Simulation summary

| compound | symmetry | system | functional | volume per atom [Å³/atom] | experiment |
|---|---|---|---|---|---|
| wurtzite BeO | - | - | MS-B86bl | 7 | volume = 6.90 Å³/atom (diffraction) |
| Ta8Cd | I4/mmm | - | PET-OMat-S (machine-learned potential) | 19 | - |
| Cs4Rb2PAs | P-6m2 | - | r2SCAN+SOC | 45 | - |
| Cd2Zn3S3Se2 | Imm2 | +3% biaxial strain parallel to (010) | GGA-PBEsol | 23 | - |
| KNaCa2F2Br4 | Amm2 | - | DFT-LDA | 25 | - |
| RbLiCdSe2 | I-4m2 | - | PET-MAD-S 1.6+D3(BJ) (machine-learned potential) | 26 | - |
| BaSnF6 | R-3m | - | HSE | 15 | - |
| NaAgF2 | P63/mmc | - | GGA-PBEsol | 13 | - |
| CdZn2Te3 | P3m1 | at 1.5 GPa | WC | 29 | - |
| RhPdZnIn | Cmm2 | - | optPBE-vdW | 16 | - |
| Bi2Se3 | C2/m | - | r2SCAN+D3(BJ) | 29 | Bi2Se3 (R-3m): volume = 28.38 Å³/atom (diffraction) |
| Hf2ZrTi3Al6 | C2/m | - | rMS-RPBEl | 18 | - |